Simulation summary

[DFT (PBEsol)] Cu₄Au₃ (Imm2, No. 44), (001) biaxial strain, ε = -1%: lattice constant a = 2.740 Å, lattice constant b = 3.439 Å, lattice constant c = 20.46 Å, density = 14.55 g/cm³, mean distance to the nearest neighbour = 2.580 Å, shortest distance from Cu to its first shell of neighbours = 2.478 Å
[MACE-MPA-0 (machine-learned potential)] HgCdSeTe (P3m1, No. 156): elastic constant C44 = 10.93 GPa, Poisson's ratio (Hill average) = 0.341, longitudinal speed of sound in a polycrystal = 2.860 km/s, transverse speed of sound in a polycrystal = 1.406 km/s, elastic Debye temperature = 145.3 K
[DFT (PBE)] PtIrSi₂ (Pmn2₁, No. 31): formation energy = -0.7 eV per atom
[DFT (PBEsol)] 2H-InCuO₂, (112̄0) biaxial strain, ε = +1.6%: energy relative to the unstrained cell = 5.613 meV/atom, mean in-plane stress, positive in tension = 4.180 GPa
[DFT (PBE)] Tb11Cr4In9 (Cmmm): lattice constant a = 14.71 Å, lattice constant b = 22.09 Å, lattice constant c = 3.722 Å
[DFT (r2SCAN)] matlockite (PbFCl) (P4/nmm, No. 129), under 4 GPa pressure: electron effective mass = 0.41 electron masses
[PET-MAD-S 1.6 (machine-learned potential)] W₇Ta (C2/m, No. 12), -2.25% equibiaxial strain in (001), other strain components zero: energy relative to the unstrained cell = 27.57 meV/atom, mean in-plane stress, positive in tension = -12.83 GPa
[DFT (PBE)] ScSbTe₃, two-dimensional crystal: ionization energy = 5.3 eV
[EAM (force field)] L12 NiFe₃, (111) biaxial strain, ε = -1.2%: energy relative to the unstrained cell = 5.203 meV/atom, mean in-plane stress, positive in tension = -6.986 GPa
[Stillinger-Weber (force field)] ordered ZnS₀.₆Se₀.₄ (R3m, No. 160), +1% uniaxial deformation along [11̄00]: volume = 21 Å³ per atom
[PBEsol+D3] Zn₂PBr, two-dimensional crystal (remark: doubtful): electron affinity = 3.8 eV
[GFN1-xTB (tight binding)] ordered AlP₀.₂₅As₀.₇₅ (Cm, No. 8), in the Ga₄PAs₃ lattice (remark: without LO-TO splitting): highest zone-center phonon = 332 cm⁻¹
[DFT (PBEsol)] Cd2Hg2SeTe3 (Pm): lattice constant a = 7.840 Å, lattice constant b = 4.540 Å, lattice constant c = 7.852 Å, density = 6.852 g/cm³, mean distance to the nearest neighbour = 2.732 Å, β of the conventional cell = 109.4 °
[rVV10] SnZrSr₂O₆ (I4/m, No. 87), +2.25% equibiaxial strain in (001), other strain components zero: calculated band gap = 3.8 eV
[WC] Sr₂Cs₅As₃ (I4/mmm, No. 139), (100) biaxial strain, ε = +1.5%: energy relative to the unstrained cell = 1.480 meV/atom, mean in-plane stress, positive in tension = 0.375 GPa
[GW (G0W0@PBEsol)] ordered Mg₀.₂₅Zn₀.₇₅O (Amm2, No. 38), ε = -3% along [010], all other strain components zero: calculated band gap = 2.6 eV; vs experiment: Mg0.25Zn0.75O (alloy, wurtzite, P63mc): band gap 3.8 eV (film, 300 K, optical absorption)
[MEAM (force field)] SiC₇ (P4̄3m, No. 215), +2.4% equibiaxial strain in (001), other strain components zero: energy relative to the unstrained cell = 10.33 meV/atom, mean in-plane stress, positive in tension = 11.10 GPa
[DFT (LDA)] zinc-blende ZnS, (001) biaxial strain, ε = -1.2%: energy relative to the unstrained cell = 1.758 meV/atom, mean in-plane stress, positive in tension = -1.268 GPa
[DFT (PBE)] Cs2O (R-3m), -3% uniaxial strain along [1-100] (remark: doubtful): mean electronic relative permittivity = 4.648, long-wavelength refractive index (mean over directions) = 2.156
[Stillinger-Weber (force field)] Hg₂Cd₃S₃Se₂ (R3m, No. 160): lowest optical phonon at the zone centre (negative if imaginary) = 35.36 cm⁻¹
[DFT (r2SCAN)] CsRbPtCl6 (F-43m): lowest optical phonon at the zone centre (negative if imaginary) = 53.22 cm⁻¹
[DFT (PBEsol)] Cu₃IrTi₄ (P4/mmm, No. 123): density = 8.438 g/cm³, mean distance to the nearest neighbour = 2.635 Å, lattice constant a = 6.184 Å, lattice constant c = 2.955 Å, mean distance from the Ti site to its 8 nearest neighbours = 2.639 Å
[PET-OMat-S (machine-learned potential)] IrCo2NiPt4 (P4/mmm) (remark: without LO-TO splitting): highest zone-center phonon = 186 cm⁻¹
[PBE+D3(BJ)] W₃Ti₂ (Fmmm, No. 69), (010) biaxial strain, ε = -0.75%: volume = 16 Å³ per atom